| Formula | Space group | Case | Functional | Remark | Result | observed |
|---|---|---|---|---|---|---|
| CuSnY | P63mc | - | r²SCAN | - | atomic volume 21.5 Å^3/atom | - |
| CdO3Sn | R3c | - | GGA-PBEsol | - | hole eff. mass (directional harmonic avg.) 2.068 m_e; Voigt–Reuss–Hill shear modulus 72.10 GPa; Hill-averaged Young's modulus 188.6 GPa; elastic constant C11 297.4 GPa; elastic constant C12 144.5 GPa; elastic constant C13 109.6 GPa | - |
| AlCu2Mo | P4mm | - | LDA | - | atomic volume 12.7 Å^3/atom | - |
| Ca2PtSe | R-3m | - | vdW-DF-cx | - | atomic volume 24.9 Å^3/atom | - |
| BiISe | C2/m | at the lattice parameters of BiSI | HSE06+D3(BJ) | without LO-TO splitting | top zone-centre optical mode 201 cm-1 | BiISe (Pnma): highest zone-centre phonon = 181 cm⁻¹ (film, Raman) |
| Ga3MgZn2 | Cmmm | - | PBEsol+D3(BJ) | - | enthalpy of formation -0.06 eV/atom | - |
| AlGaN4Sc2 | P4/mmm | at 1.5 GPa | r²SCAN | - | calculated lowest direct band-gap energy E_dir 1.220 eV | - |
| Ge2V2Y | I4/mmm | - | HSE06 | - | DOS near EF (about ±0.2 eV) 0.237 states/eV per atom; Voigt–Reuss–Hill shear modulus 72.51 GPa; Hill-averaged Young's modulus 184.5 GPa; elastic constant C11 182.2 GPa; elastic constant C12 131.1 GPa; elastic constant C13 79.16 GPa | - |
| CoSn2 | I4/mcm | - | GGA-PBEsol | - | atomic volume 17.7 Å^3/atom | volume = 18.42 Å³/atom (diffraction) |
| NiAs-type CrTe | - | - | r2SCAN+SOC | - | DOS near EF (about ±0.2 eV) 0.366 states/eV per atom; highest spin magnetic moment among all atomic sites 3.946 Bohr magnetons; largest absolute orbital contribution to an atom's magnetic moment 0.013 Bohr magnetons | ordered moment = 2.45 μB (NiAs type, for Cr) |
| Y4Ru3In | P4/mmm | - | r2SCAN+rVV10 | doubtful: it includes the strain energy of another functional's geometry | enthalpy of formation -0.39 eV/atom | - |
| Ge2Pb3Sn | Imm2 | - | HSE06 | - | calculated band-gap energy 0.00 eV | - |
| ZrTi2InC | P4/mmm | - | PET-OMat-S (machine-learned potential) | - | elastic constant C44 62.30 GPa; Poisson's ratio (Hill) 0.254; longitudinal sound velocity vl (polycrystalline) 6.226 km s⁻¹; speed of sound (shear waves, polycrystal) 3.577 km s⁻¹; Debye characteristic temperature from elastic data 463.3 K | - |
| Bi2Ca3H3SbZn3 | R3 | - | r²SCAN | - | enthalpy of formation -0.56 eV/atom | - |
| CdCsF6Sc | P312 | - | HSE06 | - | lowest ω_opt(Γ) (< 0 if imaginary) 54.07 cm-1 | - |
| GaPSr | P3m1 | - | BEEF-vdW | - | incompressibility 40 GPa | - |
| BaHfAs2O8 | C2/m | - | GGA-PBEsol | without LO-TO splitting | top zone-centre optical mode 939 cm-1 | - |
| Cu3GaO6Sc2 | C2/m | - | MS-B86bl | - | enthalpy of formation -1.90 eV/atom | - |
| F3Li3MoO3 | R3 | -1% biaxial strain parallel to (0001) | r²SCAN | - | static dielectric constant κ 9.3 | - |
| AlPt3Ta | Cmcm | - | r2SCAN+SOC | - | atomic volume 15.7 Å^3/atom | - |
| CGaZr2 | R-3m | - | WC | - | DOS near EF (about ±0.2 eV) 0.347 states/eV per atom; average Fermi velocity 5.043 10⁵ m/s; total-energy difference E − E_R3m -17.11 meV per atom | - |
| F3KLi2 | Immm | - | r²SCAN | - | ρ_calc 2.676 g/cm3; average distance from each atom to its closest neighbor 2.025 Å; lattice parameter a 3.464 Å; unit-cell edge length b 4.012 Å; c-axis lattice parameter 9.823 Å; mean K-site bond distance (CN = 22) 3.061 Å | - |
| TiHg | P4/mmm | - | optB86b-vdW | - | total magnetic moment per atom 0.27 μB per atom | - |
| In2Al4P3Sb3 | P3m1 | - | HSE06 | - | calculated lowest direct band-gap energy E_dir 0.312 eV; hole eff. mass (directional harmonic avg.) 0.207 m_e | - |
| Ba2H3Br | P-3m1 | +1.5% shear strain between [11-20] and [1-100] | GW (G₀W₀@PBE) | - | calculated band-gap energy 3.61 eV | - |
| InMg4Pd3 | P4/mmm | - | HSE06 | - | calculated band-gap energy 0.00 eV | - |
| Hf2Mg3O9Zr | Cmmm | - | HSE06 | - | calculated lowest direct band-gap energy E_dir 2.425 eV | - |
| N6Zn | P21/c | uniaxially strained by -0.75% along [010] | r2SCAN+D3(BJ)-ATM | doubtful: the cell isn't fully relaxed | atomic volume 13.5 Å^3/atom | - |
| Al5As6In | P-31m | - | GGA-PBEsol | - | longitudinal sound velocity vl (polycrystalline) 4.967 km s⁻¹; speed of sound (shear waves, polycrystal) 2.451 km s⁻¹; Debye characteristic temperature from elastic data 307.6 K | - |
| Cd2MgTe4Zn | Pmm2 | - | GGA-PBEsol | doubtful | mean electronic dielectric constant ε∞ 7.929; Tr(κL)/3 at 300 K 4.815 W/(m K); directionally averaged lattice thermal conductivity at 300 K without isotope scattering 4.899 W/(m K); n_avg (long-wavelength limit, mean over directions) 2.816 | - |
| YPt2Cu | P4/mmm | - | LDA | - | DOS near EF (about ±0.2 eV) 0.158 states/eV per atom; average Fermi velocity 6.731 10⁵ m/s | - |
| orthorhombic Bi2O5Si | Cmc21 | - | MACE-MPA-0 (machine-learned potential) | - | enthalpy of formation -2.02 eV/atom | - |